First-principles data

Cs2Mg2SbBi (P4mm) by PET-OMat-S (machine-learned potential) (remark: without LO-TO splitting) -> maximum zone-center phonon frequency (no LO-TO splitting) 234 cm^-1
BiSbSe3, ultrathin sheet by r²SCAN+D4 (remark: doubtful) -> EA 5.0 eV
selenium disulfide (No. 5), at p = 1 GPa by HSE06@PBE -> calculated band gap 1.9 eV
Hg2CuZr (No. 216), under biaxial strain of +3% in the (001) plane by PET-MAD-S 1.6 (machine-learned potential) -> elastic strain energy 5.933 meV atom⁻¹, mean biaxial stress (tension positive) 1.819 GPa
VGaLiS4 (No. 74), (100) in-plane biaxial strain of +3%, no out-of-plane cell relaxation by DFT-PBEsol -> mean nearest-neighbour (NN) spacing 2.405 Å, smallest first-neighbour distance of sulfur 2.386 Å, longest center-to-vertex distance in the S coordination polyhedron 2.581 Å
SnCsBrI2 perovskite (No. 123) by r²SCAN+rVV10 -> mh* (harmonic average over directions) 0.046 m_e
frohbergite (iron ditelluride) by WC (remark: doubtful: so small a gap may close between the k-points) -> calculated band gap 0.0 eV; vs observed: band gap 0.35 eV (electrical transport)
Ge3Cl8 (No. 14), uniaxial strain ∥ [010]: +0.8% by HSE06@PBE -> calculated minimum vertical band gap 2.435 eV
In3SbSe3Te3 (No. 6) by PBE+D3(BJ) -> formation energy from the elements -0.3 eV/atom
NdNaS2 (No. 166), under biaxial strain of -0.5% in the (0001) plane by DFT-PBE -> largest local magnetic moment (spin contribution) 3.015 μ_B, elastic strain energy 0.379 meV atom⁻¹, mean biaxial stress (tension positive) -0.498 GPa
YGaAl2N4 (P3m1) by DFT-PBE -> ρ_calc 4.393 g/cm³, mean nearest-neighbour (NN) spacing 1.959 Å, a 3.294 Å, lattice constant c 10.81 Å, mean Y-site bond distance (CN = 4) 2.186 Å
Ni3Fe2Mn (No. 10), under biaxial strain of -0.75% in the (001) plane by AM05 -> magnetic moment 1.4 μB/atom
SnPbAs2 (No. 160), under biaxial strain of +1.6% in the (0001) plane by PBE+D3(BJ) -> elastic strain energy 3.468 meV atom⁻¹, mean biaxial stress (tension positive) 1.072 GPa
Pd2CoMn (No. 47), under biaxial strain of +2.4% in the (100) plane by DFT-PBE -> D(E) averaged from about 0.2 eV below to about 0.2 eV above EF 0.857 states/eV per atom, mean Fermi speed 3.097 10⁵ m/s, spin polarization ratio near the Fermi energy -64.51 %, largest local magnetic moment (spin contribution) 3.779 μ_B, elastic strain energy 14.29 meV atom⁻¹, mean biaxial stress (tension positive) 6.571 GPa
h-magnesium oxide by HSE06@PBE -> calculated band gap 4.9 eV; vs observed: MgO (Fm-3m): band gap 7.83 eV
BiInAu4 (No. 146) by DFT-PBEsol -> ρ_calc 15.27 g/cm³, mean nearest-neighbour (NN) spacing 2.859 Å, a 5.550 Å, lattice constant c 13.60 Å, mean Bi-site bond distance (CN = 16) 3.296 Å